According to CAM-B3LYP, Mg3S2Te (P63mc) has a calculated smallest valence-to-conduction band gap at the same k-point of 4.983 eV.
According to PBEsol+DMFT, Zr$_2$OsCo (R-3m) (remark: not the ground state) has a maximum dynamically screened moment of a d shell in the paramagnetic state of 0.725 μB, a maximum equal-time d-shell moment of 1.550 μB and a mass enhancement factor of 2.063.
According to LDA, C$_2$H$_2$N$_2$Se (Pnma) has a CBM effective mass of 1.54 m_e.
At the r²SCAN level, V$_6$CrGe (Pm-3) (at 6 GPa) shows a mean atomic volume of 12.7 Å³/atom.
At the PBEsol level, HfAl2Ta6C6 (Immm) shows a heat of formation of -0.38 eV atom⁻¹.
At the r²SCAN level, Li4Ga2Al2Se3S5 (P1) (remark: doubtful: it includes the strain energy of another functional's geometry) shows a heat of formation of -1.28 eV atom⁻¹.
According to PET-OMat-S (machine-learned potential), Gd2S3-type Y2O3 (Pnma) (-2% uniaxial strain along [010]) has a mean atomic volume of 12.9 Å³/atom. In the lab, unstrained Y2O3 (Ia-3) shows a volume of 14.87 Å³/atom (diffraction).
According to PBEsol, Ca$_8$BiSbTe$_4$Br$_2$ (C222) has a mean atomic volume of 30.8 Å³/atom.
According to r²SCAN, Sr2Ca2Mg2P2BiSb (Cm) has a mean atomic volume of 29.1 Å³/atom.
At the r²SCAN level, BAl$_3$As$_2$P$_2$ (Pm) shows a mass density of 3.287 g/cm3, a mean nearest-neighbor separation of 2.225 Å, a lattice constant a of 5.386 Å, a length of lattice vector b of 3.744 Å, a c lattice constant of 7.606 Å and a ∠(a, c) of the conventional cell of 90.12 deg.
At the LDA level, sodium cyanamide (Na$_2$CN$_2$) (C2/m) shows a CBM effective mass of 0.75 m_e.
According to HSE06, LiScRhPt (F-43m) has a mean atomic volume of 14.9 Å³/atom.
At the HSE06 level, BaPbZr$_2$O$_6$ (Pmm2) shows a calculated smallest valence-to-conduction band gap at the same k-point of 4.885 eV.
According to B3LYP, tantalum(V) oxide (Ta$_2$O$_5$) (C2/m) has an E$_{onset}$ (α = 10 μm⁻¹) of 5.553 eV, a reflectance R at λ = 589 nm of 9.175 %, an optical constant n at 589 nm of 1.869, an extinction coefficient k at 589 nm of 0.000, an optical constant n at 193 nm of 2.284 and an extinction coefficient k at 193 nm of 0.639. Experiment gives Ta2O5 (phase not stated) a refractive index of 2.28 (at 400 nm).
According to M06-SX, HfGe2 (I4/mmm) (remark: doubtful: it includes the strain energy of another functional's geometry) has an energy per atom referenced to the Cmcm structure of 281.7 meV/atom.
According to PBEsol, UCoGa (P-62m) (+2.4% biaxial strain in the (0001) plane) has a strain perpendicular to the (0001) plane of -2.309 %.